Simulation summary

compound  space group  case  expt.  method  result
wurtzite BP(10-10) surface  #186  d<sub>slab</sub> = 16.6 Å  -  DFT (PBE)  surface energy 1.48 J/m²
GeBi<sub>2</sub>Te<sub>4</sub>  -  neutral antisite bismuth on the tellurium sublattice (6-fold site) in a sheet, +1% in-plane biaxial strain, 28-atom supercell  -  r2SCAN meta-GGA  computed widest gap near the Fermi level 0.738 eV; computed gap between filled and empty levels 0.000 eV
rock-salt SnSe  Fm-3m  (001) surface, 9.0 Å film  SnSe (orthorhombic (GeS-type, Pnma)): ionisation energy = 4.92 eV ((100) face, XPS secondary cut-off)  DFT (PBEsol)  ionization potential 4.29 eV
Cd3SeTe2  Imm2  (010) surface, 6.9 Å film  -  DFT (PBEsol)  ionization potential 5.46 eV